DFT results

| Compound | Symmetry | Theory | Remark | top zone-centre optical mode [cm⁻¹] | experiment |
|---|---|---|---|---|---|
| Ir₃ZrB₄ | P6₃/m, no. 176 | r2SCAN | without LO-TO splitting | 839 | - |
| V₂TiO₄ | Fd3̄m, no. 227 | PBEsol+U | without LO-TO splitting | 685 | - |
| AgMgGaF6 | P-31c | r2SCAN | without LO-TO splitting | 563 | - |
| CuAlTe2 | Pm | r²SCAN+rVV10 | without LO-TO splitting | 351 | - |
| magnesium tetrafluoroborate (Mg(BF₄)₂) | C2/m, no. 12 | r²SCAN+rVV10 | without LO-TO splitting | 1246 | - |
| Y3CuSiS7 | P63 | r2SCAN | without LO-TO splitting | 560 | - |
| Sn₆V₆Lu | P6/mmm, no. 191 | r2SCAN | has imaginary modes; without LO-TO splitting | 319 | - |
| monoclinic Bi₅O₇I | - | r²SCAN+rVV10 | has imaginary modes; without LO-TO splitting | 623 | - |
| CuPt₇ | Fm3̄m, no. 225 | r2SCAN | without LO-TO splitting | 206 | - |
| Pd₂SrGe₂ | I4/mmm, no. 139 | r2SCAN | without LO-TO splitting | 197 | - |
| rock-salt ScSb | Fm-3m | r²SCAN+rVV10 | without LO-TO splitting | 216 | - |
| VMnMg₂N₄ | Pmn2₁, no. 31 | r2SCAN | has imaginary modes; without LO-TO splitting | 771 | - |
| VScF₆ | Fm3̄m, no. 225 | r²SCAN+U | has imaginary modes; without LO-TO splitting | 662 | - |
| hexagonal-diamond Ge | P63/mmc | r2SCAN | without LO-TO splitting | 295 | highest zone-centre phonon 299 cm⁻¹ (4-layer polytype, powder, Raman) |
| iron telluride (FeTe) | Cmme, no. 67 | r²SCAN+rVV10 | without LO-TO splitting | 254 | - |
| indium telluride chloride (InTeCl) | P2₁/c, no. 14 | r²SCAN+rVV10 | without LO-TO splitting | 303 | - |